r2SCAN+rVV10 predicts that Ag$_2$Y$_5$Sb (I4/mcm, #140) has a net magnetization of 0.00 μ_B/atom.

r2SCAN (on a learned potential's structures, which DFT didn't relax again where its forces were small, with any size correction from that potential's own relaxations) gives Ga$_2$Sr$_3$O$_6$ (I4/mmm, #139) an E$_m$(V_O) along the lowest-barrier path of 0.23 eV.

r2SCAN+rVV10 predicts that ZnSO$_4$ (I$\bar{4}$, #82) has a heat of formation of -1.57 eV per atom. As measured, ZnSO4 (zinkosite, Pnma) has a formation enthalpy of -982.82 kJ/mol (298.15 K).

the study of doping limits (r2SCAN, against HSE06's band edges) predicts that Be2GeSiP4 (I-4) has an n-type doping limit below the CBM of -0.36 eV, a p-type Fermi-level pinning energy above the valence-band maximum of -0.08 eV and a lesser of the p-type doping limit above E$_V$ and the n-type doping limit below E$_C$ of -0.36 eV.

r2SCAN+rVV10 predicts that tetragonal TmAgTe₂ has a heat of formation of -1.04 eV per atom.

r2SCAN+U+rVV10 predicts that Ba8V7O22 (C2/m) has a heat of formation of -2.97 eV per atom.

r²SCAN predicts that NiCo$_7$ (Fm$\bar{3}$m, #225) has a calculated electronic band gap of 0.00 eV.

HSE06 gives MnZn$_7$Mg$_{24}$Te$_{32}$ (P$\bar{4}$3m, #215) a calculated electronic band gap of 2.80 eV.

r²SCAN predicts that the Pt$_5$TaTi$_2$ (211) surface (Ibam, #72) has a specific surface energy of 2.16 J/m².

r²SCAN predicts that LiMgAlSe3 (Cm) has a volumetric mass density of 3.38 g cm⁻³, an E$_{compound}$ − E$_{competing}$ phases of 25 meV per atom and an atomisation energy per atom of 3.72 eV per atom.

r²SCAN predicts that Ru$_3$Mn (P6$_3$/mmc, #194) has a volumetric mass density of 11.04 g cm⁻³, an E$_{compound}$ − E$_{competing}$ phases of 34 meV per atom, an atomisation energy per atom of 5.55 eV per atom and an electronic density of states at the Fermi level N(E$_F$) of 0.70 per eV per atom.

r²SCAN gives Al$_3$Co$_5$ (Cmmm, #65) a volumetric mass density of 6.83 g cm⁻³, an E$_{compound}$ − E$_{competing}$ phases of 26 meV per atom, an atomisation energy per atom of 4.68 eV per atom and an electronic density of states at the Fermi level N(E$_F$) of 0.21 per eV per atom.

the study of adsorption in HSE06 (starting from r2SCAN+rVV10's structures) predicts that the SnHgCuAgTe$_4$ (101) surface (I$\bar{4}$, #82) has a HSE06 adsorption energy of O of 1.71 eV.

r²SCAN predicts that TiSc$_3$O$_6$ (P2$_1$/m, #11) has a modulus of elasticity in shear of 67 GPa and an E-modulus of 179 GPa.

r²SCAN gives MgNa$_4$Ge$_2$Se$_6$ (C2, #5) a mean atomic volume of 24.1 Å³ per atom.

PBEsol gives Cr as a dilute alloying solute in GaTi$_3$C$_2$ (P6$_3$/mmc, #194) a ΔH$_{sol}$(Cr on Ti site) of -0.34 eV, a heat of solution of chromium on the titanium sublattice at the solubility limit of -0.07 eV and a change in supercell volume on replacing one titanium atom with chromium of -5.4 Å^3.

r2SCAN+rVV10 gives Sc8C3OS4 (R-3m) a net magnetization of 0.00 μ_B/atom.

r²SCAN gives Mo$_3$K$_2$O$_{10}$ (C2/c, #15) a heat of formation of -2.21 eV per atom.

r²SCAN predicts that GaSc$_3$N (Pm$\bar{3}$m, #221) has a crystal elongation from the Wulff construction of 1, a flatness of the equilibrium crystal shape of 1, a percentage area of the main crystallographic form in the equilibrium habit of 61 %, a surface energy weighted by Wulff facet area fractions of 1.63 J/m², an E$_f$ of a 5 nm nanoparticle of -1.069 eV per atom and a particle sphericity from the Wulff construction of 0.93.

r²SCAN gives Bi6O8S (R-3) a compression modulus of 18 GPa.

HSE06 predicts that FeSiAsO$_6$ (P$\bar{3}$1c, #163) has a net magnetization of 0.00 μ_B/atom.

HSE06 predicts that La4Co3O9 (Pnma) has a calculated electronic band gap of 3.11 eV.

r²SCAN gives beta-Sr$_2$SiO$_4$ (P2$_1$/c, #14) a crystal elongation from the Wulff construction of 1.022, a flatness of the equilibrium crystal shape of 1.07, a percentage area of the main crystallographic form in the equilibrium habit of 19 %, a surface energy weighted by Wulff facet area fractions of 0.96 J/m², an E$_f$ of a 5 nm nanoparticle of -3.190 eV per atom and a particle sphericity from the Wulff construction of 0.94.

r²SCAN predicts that SrO$_2$ (I4/mmm, #139) has a mean atomic volume of 13.9 Å³ per atom. When SrO2 (I4/mmm) is measured, the volume is 13.76 Å³/atom (diffraction).